Computed values

DD-r2SCANH with spin-orbit coupling run on ZnICl (Pna2_1) finished: calculated VBM–CBM gap = 5.61 eV
hybrid DFT (HSE06) run on strontium hydride iodide (SrHI) (P4/nmm) finished: calculated VBM–CBM gap = 4.10 eV
hybrid DFT (HSE06) run on AuNaSe (Pmma) finished: calculated VBM–CBM gap = 2.08 eV
r2SCAN+rVV10 run on GaInCr4Sc2 (R-3m) finished: calculated VBM–CBM gap = 0.88 eV
hybrid DFT (HSE06) run on wolframite-type MgWO4 (P2/c) finished: calculated VBM–CBM gap = 4.76 eV; vs experimental value: optical gap 4.17 eV (at an unstated temperature, by ultraviolet–visible spectroscopy, on a sample made by solid-state reaction)
DD-r2SCANH with spin-orbit coupling run on VYBa2O6 (Amm2) finished: calculated VBM–CBM gap = 4.79 eV
hybrid DFT (HSE06) run on HfLiCsSe3 (Cmcm) finished: calculated VBM–CBM gap = 1.93 eV
r2SCAN+rVV10 run on SnLa2SbTe2 (P-4m2) finished: calculated VBM–CBM gap = 0.00 eV